First-principles data

Na2SnMoO6 (R-3) | PET-OMAD-S (machine-learned potential) (remark: without LO-TO splitting) | highest zone-center phonon: 859 cm⁻¹
Ga3As2Sb (P3m1) | r2SCAN (remark: without LO-TO splitting) | highest zone-center phonon: 261 cm⁻¹
3R-WS2 (R3m), -1% biaxial strain in the (10-10) plane | SevenNet-l3i5+D3(BJ) (machine-learned potential) (remark: without LO-TO splitting) | highest zone-center phonon: 443 cm⁻¹; vs observed: WS2 (P63/mmc): highest zone-centre phonon = 438 cm⁻¹ (at 300 K, by infrared reflectance, on a pressed pellet)
SbBP2 (P3m1), on the lattice of AlBP2 | PET-MAD-S 1.6 (machine-learned potential) (remark: without LO-TO splitting) | highest zone-center phonon: 641 cm⁻¹
HfPb (Pm-3m) | CHGNet 0.3.0 (machine-learned potential) (remark: without LO-TO splitting) | highest zone-center phonon: 74 cm⁻¹
Ge3Si (P63mc) | GFN1-xTB (tight binding) (remark: without LO-TO splitting) | highest zone-center phonon: 323 cm⁻¹
RuCoNi2Al4 (Pmmm) | PET-OMat-S (machine-learned potential) (remark: without LO-TO splitting) | highest zone-center phonon: 422 cm⁻¹
AgCuHgI4 (P222), +1.6% biaxial strain in the (100) plane | SevenNet-l3i5 (machine-learned potential) (remark: without LO-TO splitting) | highest zone-center phonon: 134 cm⁻¹